Mo2 Nb1 V1 (Imm2) was studied in HSE06, where its density of electronic states g(E) within roughly 0.2 eV on either side of the Fermi level equals 0.543 states/eV per atom and its ⟨v_F⟩ equals 6.207 10⁵ m/s.
Within HSE06+D3(BJ), RaGa2Br6 (R3) (remark: doubtful) is found to have a directionally averaged hole effective mass (harmonic mean) of 2.285 mₑ.
Within HSE06, α-CuInSe2 is found to have an enthalpy of formation of -0.60 eV/atom. In the lab, CuInSe2 (I-42d) shows a formation enthalpy of -200 kJ/mol.
Within r2SCAN, Ga2 In2 P3 Sb1 (Cmm2) is found to have a unit-cell parameter a of 8.209 Å, a lattice constant b of 8.276 Å, a cell parameter along the c axis of 5.885 Å, a ρ of 4.849 g/cc, a mean nearest-neighbour distance of 2.476 Å and an average distance from P to its 4 nearest neighbors of 2.496 Å.
Within r2SCAN, ordered Sn0.5Si0.5O2 (Cmmm) is found to have a bulk modulus B of 260 GPa.
Within r2SCAN+SOC, Cl1 Cs4 I4 Tl1 (I4) is found to have a conduction-band effective mass of 2.03 mₑ.
Hg3 S1 Se1 Te1 (Cm) was studied in PBEsol, where its Hill shear modulus equals 14.36 GPa, its Young's modulus (Voigt–Reuss–Hill average) equals 39.33 GPa, its ν_VRH equals 0.369, its v_L (polycrystal) equals 2.957 km s⁻¹, its shear sound speed (polycrystalline) equals 1.346 km s⁻¹ and its Debye temperature from elastic constants equals 146.5 K.
K1 S2 Sc1 (R-3m) was studied in HSE06, where its volume per atom equals 23.1 Å³/atom. In experiments on it, the volume is 22.76 Å³/atom (292 K, diffraction).